Q: What does GGA-PBEsol give for MnFeGe [P63/mmc, #194] (at 6 GPa)?
A: The volume is 11.4 Å³ per atom.

Task: estimate the GFN1-xTB (tight binding) result for AlB3As4 [R3m, #160] (+2% uniaxial strain along [1-100]).
Answer: volume 15.2 Å³ per atom

Task: estimate the r2SCAN meta-GGA result for Ca4Ti3O10 [I4/mmm, #139] (at 10 GPa).
Answer: volume 11.3 Å³ per atom

Experiment gives ZnS (4-layer polytype, P63mc) a volume of 19.81 Å³/atom (diffraction).
Q: What does GGA-PBEsol give for rock-salt ZnS?
A: The volume is 15.8 Å³ per atom.

Task: estimate the rev-vdW-DF2 result for HI3 [P21/m] (at 1.5 GPa).
Answer: volume 32.2 Å³ per atom

In experiments on GeBr4 (P21/c), the volume is 34.68 Å³/atom (93 K, diffraction).
Q: What does rev-vdW-DF2 give for GeBr4 [C2/c, #15]?
A: The volume is 34.0 Å³ per atom.

Q: What does MS2 give for icosahedral boron arsenide (B6As)?
A: The volume is 9.2 Å³ per atom.

Q: What does MACE-MPA-0 (machine-learned potential) give for Nb8Ni3Ru [C2/m, #12]?
A: The volume is 16.0 Å³ per atom.

Task: estimate the GGA-PBEsol result for Cu3Cd2AsO6 [C2/m, #12].
Answer: volume 12.9 Å³ per atom

Task: estimate the PBE+U result for KCu3V4O12 [R-3, #148].
Answer: volume 10.2 Å³ per atom

Task: estimate the r2SCAN+D3(BJ) result for P2S3O2 [C2/c, #15].
Answer: volume 18.8 Å³ per atom

Q: What does HSE06 hybrid DFT give for NbP2 [C2/m] (-2% biaxial strain in the (010) plane)?
A: The volume is 15.3 Å³ per atom.

Q: What does MEAM (force field) give for Mn4Ni5 [I4/mmm] (-3% biaxial strain in the (001) plane) (remark: not the ground state)?
A: The volume is 11.3 Å³ per atom.

Q: What does GGA-PBEsol give for Ga3Al5P7As [R3m, #160] (-1.5% biaxial strain in the (0001) plane)?
A: The volume is 20.2 Å³ per atom.

Q: What does rVV10 give for C10H2F2O2S2 [C2/c]?
A: The volume is 12.8 Å³ per atom.

Q: What does DFT-LDA give for Tl8Al [I4/mmm, #139]?
A: The volume is 26.6 Å³ per atom.

Q: What does GFN1-xTB (tight binding) give for CuAu-ordered GaP0.5As0.5 (+1% biaxial strain in the (001) plane)?
A: The volume is 23.4 Å³ per atom.

Task: estimate the r2SCAN+rVV10 result for ScCoBC [Pm, #6] (Pm order with 33% unlike pairs).
Answer: volume 10.9 Å³ per atom

Task: estimate the r2SCAN meta-GGA result for Ti3Ag3Au [Cmmm, #65] (-2.4% biaxial strain in the (010) plane).
Answer: volume 16.6 Å³ per atom

Q: What does PET-OMAD-S (machine-learned potential) give for V4Mo3Ru2 [P-3m1]?
A: The volume is 13.7 Å³ per atom.

Task: estimate the GGA-PBEsol result for Al6N5As [R3, #146] (+1% biaxial strain in the (0001) plane).
Answer: volume 12.2 Å³ per atom

Q: What does GGA-PBEsol give for CaLaZn [I4mm, #107] (-0.8% uniaxial strain along [100])?
A: The volume is 28.9 Å³ per atom.

Q: What does MACE-MPA-0 (machine-learned potential) give for Ta12Os3Ir [I4/mmm, #139]?
A: The volume is 17.2 Å³ per atom.

Task: estimate the r2SCAN+D3(BJ) result for Li3BiSe4 [I-42m, #121].
Answer: volume 25.4 Å³ per atom

In experiments on unstrained ZrTe (P-6m2), the volume is 23.68 Å³/atom (diffraction).
Task: estimate the GGA-PBEsol result for WC-type ZrTe (-1.2% uniaxial strain along [11-20]).
Answer: volume 23.2 Å³ per atom

Task: estimate the GGA-PBEsol result for double perovskite Ca2CoTeO6 (no spin).
Answer: volume 11.3 Å³ per atom

Task: estimate the GGA-PBEsol result for ordered InAs0.5P0.5 [P4/mmm, #123].
Answer: volume 21.4 Å³ per atom

Q: What does r2SCAN meta-GGA give for Au5Pd2Zn [I4/mmm, #139]?
A: The volume is 16.4 Å³ per atom.

Q: What does GGA-PBEsol give for CsCN [Pmmn]?
A: The volume is 30.2 Å³ per atom.

Task: estimate the r2SCAN+D3(BJ)-ATM+SOC result for Pt2Pd3Si4 [P3m1, #156].
Answer: volume 16.0 Å³ per atom

Measurements on C2H3N (Cmc21) at ambient pressure find a volume of 10.74 Å³/atom (206 K, diffraction).
Task: estimate the HSE06+D3 result for β-acetonitrile (C2H3N) (at 3 GPa).
Answer: volume 8.4 Å³ per atom

Task: estimate the PET-OMAD-S (machine-learned potential) result for HfTiSb [P-62m, #189].
Answer: volume 19.6 Å³ per atom